Computed values

## Sc<sub>2</sub>GaAl (Pmma)
LDA results
remark: doubtful: it includes the strain energy of another functional's geometry
formation energy per atom: -0.6 eV atom⁻¹

## PbIn<sub>2</sub>S<sub>2</sub>Te<sub>2</sub> (R3m)
PBEsol results
electronic density of states near the Fermi level (within about 0.2 eV): 0.341 states/eV per atom

## Rb<sub>2</sub>InScS<sub>4</sub> (P-3m1)
PET-MAD-S 1.6 (machine-learned potential) results
C44: 25.34 GPa
Poisson's ratio (Voigt–Reuss–Hill average): 0.269
longitudinal wave speed c<sub>L</sub> in a polycrystal: 4.731 km/s
speed of sound (shear waves, polycrystal): 2.659 km/s
θ<sub>D</sub> from elastic constants: 301.8 K

## Pb<sub>4</sub>GeTe<sub>5</sub> (I4/mmm)
PBEsol results
arithmetic mean of the Voigt and Reuss shear moduli: 28.51 GPa
polycrystalline Young's modulus (Hill): 70.76 GPa
C11: 82.92 GPa
C12: 50.38 GPa
C13: 3.18 GPa

## SnSi<sub>3</sub> (P-4m2), at 2 GPa
r2SCAN results
lattice constant a: 4.001 angstrom
unit-cell parameter c: 5.705 angstrom
mass density: 3.691 g/cc
average nearest-neighbor distance: 2.418 angstrom
distance from tin to the closest atom in its first coordination shell: 2.542 angstrom
first-shell Sn bond distance (max.): 2.542 angstrom

## Ag<sub>5</sub>Zn (Pmmm)
PBEsol results
lowest Γ-point phonon frequency excluding acoustic modes (imaginary reported as negative): 41.99 cm⁻¹

## KBa<sub>2</sub>ReO<sub>6</sub> (Fm-3m)
vdW-DF-cx results
lowest Γ-point phonon frequency excluding acoustic modes (imaginary reported as negative): -152.0 cm⁻¹

## Ca3SSe2 (Immm)
TASK results
remark: doubtful
CBM effective mass: 0.43 m0

## LaScNi<sub>2</sub>Ga<sub>2</sub> (P-3m1)
WC results
atomic volume: 18 A^3/atom

## Fe6Co3Ni (Amm2)
EAM (force field) results
θ<sub>D</sub> from elastic constants: 415.4 K

## inverse Heusler Fe<sub>2</sub>CoSi (F-43m), +0.75% biaxial strain parallel to (001)
HSE06 results
theoretical band gap: 0.0 eV

## ZrPd<sub>3</sub>Au<sub>2</sub> (Cmmm), +1% biaxial strain parallel to (001)
PBEsol results
electronic density of states near the Fermi level (within about 0.2 eV): 0.350 states/eV per atom
strain energy E<sub>s</sub>: 2.097 meV/atom
direction-averaged in-plane stress σ<sub>ip</sub> (positive for tension): 2.055 GPa

## Li<sub>4</sub>AuNI<sub>2</sub> (Immm)
PBEsol+U results
compression modulus: 32 GPa

## Co2Fe3 (C2/m), +2.4% biaxial strain in the (001) plane
r2SCAN results
lowest Γ-point phonon frequency excluding acoustic modes (imaginary reported as negative): 159.4 cm⁻¹

## CaTiIr (P4/nmm)
PBEsol results
atomic volume: 22 A^3/atom

## NbTiFe (Imma)
revTPSS results
remark: doubtful: it includes the strain energy of another functional's geometry
formation energy per atom: -0.1 eV atom⁻¹

## ZrPd5 (Cmmm)
PBEsol results
lowest Γ-point phonon frequency excluding acoustic modes (imaginary reported as negative): 124.6 cm⁻¹

## Be<sub>2</sub>SnGeBi<sub>2</sub>As<sub>2</sub> (C2)
PBEsol results
electronic density of states near the Fermi level (within about 0.2 eV): 0.060 states/eV per atom

## MgSn<sub>3</sub>O<sub>4</sub> (Cmcm)
r2SCAN results
electronic density of states near the Fermi level (within about 0.4 eV): 0.153 states/eV per atom

## Li<sub>7</sub>TaO<sub>6</sub> (R3), +2.4% uniaxial deformation along [0001], cell otherwise fixed
PBEsol results
strain energy E<sub>s</sub>: 2.868 meV/atom
uniaxial tensile stress (negative in compression): 4.079 GPa

## Ba<sub>4</sub>Sn<sub>3</sub>O<sub>10</sub> (I4/mmm)
MACE-MPA-0 (machine-learned potential) results
lowest Γ-point phonon frequency excluding acoustic modes (imaginary reported as negative): 54.81 cm⁻¹

## beta-PbO (Pbcm), -1% biaxial strain in the (100) plane
HSE06 results
theoretical E<sub>g</sub>^dir: 3.252 eV
measured: unstrained PbO (P4/nmm): smallest direct gap = 2.84 eV (300 K, optical absorption)

## NaFeI4 (I-4)
rev-vdW-DF2 results
remark: not the ground state
highest spin magnetic moment among all atomic sites: 3.523 μ_B

## ZrHfSe<sub>4</sub> (C2/m)
HISS results
theoretical E<sub>g</sub>^dir: 1.363 eV

## SrOBr (C2/m)
r2SCAN+D3(BJ) results
atomic volume: 24 A^3/atom

## Rb<sub>6</sub>H<sub>4</sub>IBr (C2/m)
HSE06 results
lowest Γ-point phonon frequency excluding acoustic modes (imaginary reported as negative): 32.74 cm⁻¹

## Li2MgZnH6 (R3), at 6 GPa
r2SCAN results
atomic volume: 8 A^3/atom

## Al2S3 (Cc)
PBEsol results
highest Γ-point phonon frequency of the simulation cell: 497.3 cm⁻¹

## La2Al3C (Imm2)
PET-OMAD-S (machine-learned potential) results
lowest Γ-point phonon frequency excluding acoustic modes (imaginary reported as negative): -108.3 cm⁻¹

## Ti<sub>3</sub>HfCN<sub>3</sub> (P4/mmm)
mBEEF results
atomic volume: 10 A^3/atom

## VCo<sub>2</sub> (Immm)
MACE-MPA-0 (machine-learned potential) results
remark: without LO-TO splitting
highest-frequency Γ mode without LO–TO splitting: 245 cm⁻¹

## Mn<sub>2</sub>FeAl (F-43m)
r2SCAN results
formation energy per atom: 0.0 eV atom⁻¹